| compound | space group | case | measured | theory | remark | result |
|---|---|---|---|---|---|---|
| SrSnO3 | Imma, No. 74 | +1.2% axial strain in the [010] direction | - | r2SCAN | - | average electron effective mass 0.33 m_e |
| Na2YBiO4 | P2/m, No. 10 | - | - | PBEsol | - | hole effective mass (harmonic mean over directions) 1.007 m_e; Hill shear modulus 46.91 GPa; VRH Young's modulus 118.0 GPa; Poisson's ratio from the Hill-averaged bulk and shear moduli 0.258; longitudinal sound velocity vl (polycrystalline) 4.933 km/s |
| Ag7Cu | I4/mmm, No. 139 | - | - | vdW-DF3-opt2 | - | ΔEf 0.04 eV per atom |
| Y2BiO2 | I4/mmm, No. 139 | P = 7.5 GPa | - | PET-OMAD-S (machine-learned potential) | - | average volume per atom 18.0 Å^3/atom |
| CaRuFeGe2 | I-4m2, No. 119 | - | - | PET-OMat-S (machine-learned potential) | - | Hill shear modulus 39.94 GPa; VRH Young's modulus 104.9 GPa; C11 140.9 GPa; C12 55.46 GPa; C13 82.58 GPa; C33 121.5 GPa |
| zinc-blende AlN | - | P = 9 GPa | - | LAK | doubtful | hole effective mass (harmonic mean over directions) 0.730 m_e |
| NiPtAuZn | P4/mmm, No. 123 | FM spin arrangement | - | optPBE-vdW | - | average volume per atom 14.8 Å^3/atom |
| SnRe2S5Te | P3m1, No. 156 | - | - | rev-vdW-DF2 | - | average volume per atom 20.4 Å^3/atom |
| güggenite (MgCu2O3) | - | - | - | r2SCAN | - | longest Cu–neighbour distance in the first coordination sphere 2.020 Å |
| UPtSn | P-62m | +1.5% uniaxial strain along [1-100], other dimensions held | - | HISS | - | calculated VBM–CBM gap 0.00 eV |
| InAl4As4Sb | I-4m2, No. 119 | P = 4 GPa | - | r2SCAN | - | median energy of optical transitions 4.632 eV |
| Nb6AlGa | Pm-3 | - | - | PBEsol | - | ΔEf -0.20 eV per atom |
| NaScBi2O6 | R3, No. 146 | - | - | WC | - | average electron effective mass 0.53 m_e |
| C18H12P4 | P-1, No. 2 | P = 1 GPa | - | HSE06+D3 | - | average volume per atom 11.9 Å^3/atom |
| TaVSi | P4/nmm, No. 129 | - | - | PBEsol | - | ΔEf -0.61 eV per atom |
| PtSn4-type IrSn4 | - | -2.4% (010) biaxial strain | - | PBEsol | - | energy difference ΔE with respect to the unstrained lattice 14.45 meV/atom; ⟨σ∥⟩ (tension positive) -4.365 GPa |
| Pb5Sn2Se7 | Immm, No. 71 | Immm-ordered, unlike-pair fraction 29% | - | HSE12s | doubtful: it includes the strain energy of another functional's geometry | relative energy vs. the Immm ordering with 43% heteroatomic pairs -0.286 meV/atom |
| MgSn3PbSe5 | Cm | -0.5% uniaxial strain along [001] | - | HSE06 | - | calculated VBM–CBM gap 0.45 eV |
| InS | Pnnm, No. 58 | -3% axial strain in the [100] direction | unstrained InS (Pnnm): band gap = 1.9 eV (single crystal, 300 K, optical measurements) | HSE06 | - | calculated VBM–CBM gap 2.35 eV |
| Rh8Ni | I4/mmm, No. 139 | - | - | PBEsol | - | average volume per atom 13.2 Å^3/atom |
| V3GeN | Cmcm, No. 63 | +3.6% (001) biaxial strain | - | SCAN | - | calculated VBM–CBM gap 0.00 eV |
| C4O2Se4 | P21/c, No. 14 | +1.5% (010) biaxial strain | - | EV93 | - | calculated VBM–CBM gap 2.78 eV |
| Ru2NiCuAl2 | P4mm, No. 99 | -0.5% axial strain in the [100] direction | - | r2SCAN | - | unit-cell parameter c 17.28 Å; theoretical density 8.333 g/cm^3; average nearest-neighbour interatomic distance 2.525 Å; minimum first-shell coordination distance d_min of Ni 2.464 Å; longest Ni–neighbour distance in the first coordination sphere 2.965 Å; mean transverse normal strain 0.190 % |
| BaNa2GeSSe3 | Cm, No. 8 | +2% (001) biaxial strain | - | HSE06 | - | longest Se–neighbour distance in the first coordination sphere 2.372 Å; strain along the (001) plane normal -1.972 % |